DFT results

Mg₃Ge₂ (P4/mbm, tetragonal)
functional: r²SCAN
volume: 20 Å^3/atom

Sc₃InN₄ (Pmmn, orthorhombic)
functional: PBEsol
volume: 12 Å^3/atom

Ga₈Sn (I4/mmm, tetragonal)
functional: PBEsol
volume: 19 Å^3/atom

Ta4TiWMo10 (Cmmm)
functional: PET-OMat-S (machine-learned potential)
volume: 16 Å^3/atom

AuAsO₄ (I4̄, tetragonal)
functional: HSE06
volume: 14 Å^3/atom

TbPd₂Sn (Fm3̄m, cubic)
functional: PET-OMat-S (machine-learned potential)
volume: 20 Å^3/atom
measured: volume 19.10 Å³/atom (diffraction)

Pt₅PdZn₄ (P4/mmm, tetragonal)
functional: PBEsol
volume: 14 Å^3/atom

SrPo (Fm3̄m, cubic)
functional: r2SCAN+SOC
volume: 40 Å^3/atom
measured: volume 39.23 Å³/atom (diffraction)

Ca₄Ag₃Bi (R3̄m, rhombohedral)
functional: HISS
volume: 28 Å^3/atom

Co₆CuPd (Pmm2, orthorhombic)
functional: PET-OMat-S (machine-learned potential)
volume: 12 Å^3/atom

SnGe₃ (I4̄2d, tetragonal)
functional: r²SCAN
volume: 26 Å^3/atom

NbV₂Cr₂₁ (C2/m, monoclinic)
functional: PBEsol
volume: 12 Å^3/atom

InGa4Al (C2/m)
functional: r²SCAN
volume: 20 Å^3/atom

InGa₂AlS₆ (C2/c, monoclinic)
functional: PBEsol
volume: 20 Å^3/atom

RhCo (P3̄m1, trigonal)
functional: r²SCAN
remark: doubtful
volume: 13 Å^3/atom

SnGe₂S₃ (P2₁/m, monoclinic)
functional: MACE-MPA-0 (machine-learned potential)
remark: doubtful: it relaxed to a cell whose proportions differ from the given one's by over 8%
volume: 24 Å^3/atom

Hf4ZrSc3Al12 (P1)
functional: PET-OMat-S (machine-learned potential)
volume: 19 Å^3/atom

ScSb₃Se₄Te₂ (Pm, monoclinic)
functional: HSE06+D3
volume: 28 Å^3/atom

Ca₅Se₄Te (I4/m, tetragonal)
functional: PBEsol
volume: 26 Å^3/atom

Cs₂AlGaC₄O₁₂ (P1̄, triclinic)
functional: r²SCAN
volume: 13 Å^3/atom

AuSn₂Bi (R3m, rhombohedral)
functional: r²SCAN
volume: 27 Å^3/atom

MgCu₂SiSTe₃ (Cm, monoclinic)
functional: LDA
volume: 24 Å^3/atom

Cd4SeTe3 (Amm2)
functional: LDA
volume: 32 Å^3/atom

WAlN₂ (P3m1, trigonal)
functional: r²SCAN
volume: 11 Å^3/atom

GeC (P2/m, monoclinic)
functional: PET-OMat-S+D3(BJ) (machine-learned potential)
volume: 15 Å^3/atom

Pb₄CdTe₂Se₃ (Cm, monoclinic)
functional: PET-OMat-S (machine-learned potential)
volume: 31 Å^3/atom

FeCoNi (Pnma)
functional: r²SCAN
volume: 11 Å^3/atom

Ir₂RhPt₁₂ (I4/m, tetragonal)
functional: vdW-DF2
volume: 17 Å^3/atom

Sr₂AgB₂S₆ (C2/m, monoclinic)
functional: WC
volume: 21 Å^3/atom

SrRu2SiP (I4mm)
functional: PET-MAD-S 1.6 (machine-learned potential)
volume: 18 Å^3/atom

In₃GaSc₂P₆ (C222, orthorhombic)
functional: MS0
volume: 25 Å^3/atom

Be₂Ge₂PSbAs₂ (P1, triclinic)
functional: r²SCAN
volume: 21 Å^3/atom